Simulation summary

Zr2Ta2AlC3 (space group P3m1) by optB88-vdW => average DOS within approximately ±0.4 eV of the Fermi level 0.348 states/eV per atom
Cd2Zn5Te7 (space group P1), Hg substituting for Zn (site 2 of 5), 1 in 10 by DFT-HSE06 => theoretical widest DOS gap near the Fermi level EF 1.723 eV, theoretical energy separation between the highest filled and lowest empty states 1.723 eV
Be1 Cr4 Ru8 Sn3 (space group Pm-3m) by DFT-r2SCAN (remark: not the ground state) => orbital moment of the most magnetic element -0.002 μ_B, CrRu2Sn–CrRu2Be mixing energy (Fm-3m endmembers as reference) 55.96 meV/atom, Poisson's ratio (Voigt–Reuss–Hill average) 0.282, speed of sound (longitudinal, polycrystalline) 5.825 km s⁻¹, S-wave velocity of the polycrystalline material 3.211 km s⁻¹, elastic Debye temperature θD 440.1 K
Cu3Au-type VIr3, As-on-Ir substitution, 8.33% As-doped by DFT-PBEsol => average DOS within approximately ±0.4 eV of the Fermi level 0.792 states/eV per atom, spin polarisation near the Fermi level 20.52 %, total magnetization of the cell 1.269 μ_B, largest single-site spin moment (m_max) 0.394 μ_B
(100) Ca1 Pd2 Sn1 surface (space group Pna2_1), film thickness 3.7 Å by DFT-r2SCAN => average DOS within approximately ±0.2 eV of the Fermi level 0.550 states/eV per atom
S1 Se1 Zn2 (space group Pmc2_1), Cu-on-Zn substitution (site 3 of 4), substituted fraction x = 1/16 by DFT-PBEsol => energy of substitution 1.5 eV
Au1 Cs3 Rb2 Sb2 (space group R-3m) by DFT-PBEsol => formation energy -0.5 eV atom⁻¹
Au (space group Fm-3m) by MN15-L => average DOS within approximately ±0.4 eV of the Fermi level 0.269 states/eV per atom
Br6 Cs1 K1 U1 (space group F-43m) by MACE-MPA-0 (machine-learned potential) => formation energy -1.7 eV atom⁻¹
As3 Cd4 Na1 (space group R-3m), Bi-on-Cd substitution (4-fold site), substituted fraction x = 1/16 by DFT-r2SCAN => average DOS within approximately ±0.4 eV of the Fermi level 0.145 states/eV per atom
Al1 As3 In3 Sb1 (space group Pmm2), neutral Al antisite on the Sb site, 32-atom supercell, elemental reference states by optB86b-vdW (remark: doubtful: it includes the strain energy of another functional's geometry) => formation energy E_f 2.1 eV
Ga2 In3 P1 Sb4 (space group R3m) by DFT-PBEsol => compression modulus 48 GPa
F6 Li1 Rb2 V1 (space group Fm-3m), Ni-on-vanadium substitution, substituted fraction x = 1/4 by PBEsol+DMFT => largest local d moment surviving at long times in the paramagnet 1.957 μ_B, maximum equal-time d-shell moment 2.101 μ_B
Pd1 Pt9 Ti2 (space group P4/mmm), Ni-on-Pt substitution (site 2 of 4), substituted fraction x = 1/18 by DFT-r2SCAN => average DOS within approximately ±0.4 eV of the Fermi level 0.740 states/eV per atom
Cl6 K2 Mn1 Na1 (space group I4/m), Ba-on-K substitution, substituted fraction x = 1/6 by DFT-r2SCAN => theoretical widest DOS gap near the Fermi level EF 1.578 eV, theoretical energy separation between the highest filled and lowest empty states 0.000 eV
Cu4 Ga1 P10 (space group R3m), neutral Cu interstitial, 30-atom supercell, elemental reference states by DFT (LDA) (remark: doubtful: it includes the strain energy of another functional's geometry) => formation energy E_f -0.1 eV
(010) Hg3 Se2 Te3 Zn2 surface (space group Cm), film thickness 8.7 Å by DFT-r2SCAN => E_surf 0.2 J/m^2
(10-11) Hf3 N4 surface (space group R-3m), film thickness 14.6 Å by DFT-r2SCAN => theoretical minimum direct band gap 1.948 eV [experiment: bulk Hf3 N4 (I-43d): band gap = 1.8 eV (at an unstated temperature, by x-ray absorption and emission)]
Ba4Zn4N (space group I4/mmm), Sr substituting for Ba, 1 in 16 by r2SCAN+SOC => average DOS within approximately ±0.4 eV of the Fermi level 0.684 states/eV per atom
Lu1 O4 Ta1 (space group P2_1/c) by DFT-r2SCAN => unit cell dimension a 7.481 Å, b 5.239 Å, c 7.486 Å
(001) Cu1 Pd1 Sn1 surface (space group I4/mmm), film thickness 13.5 Å by HSEsol => theoretical VBM–CBM gap 0.0 eV
(100) Al3 Ga2 In1 P6 surface (space group C2), film thickness 5.9 Å by PET-OMAD-S (machine-learned potential) => E_surf 1.0 J/m^2
Ba3 La1 O9 Ru2 (space group P6_3/mmc), neutral interstitial Ag atom, cell size N_atoms = 30 by DFT-r2SCAN => total magnetization of the cell 5 μ_B, largest single-site spin moment (m_max) 0.940 μ_B
Mo4 Ta1 W2 (space group Cm) by HSE12s => theoretical VBM–CBM gap 0.0 eV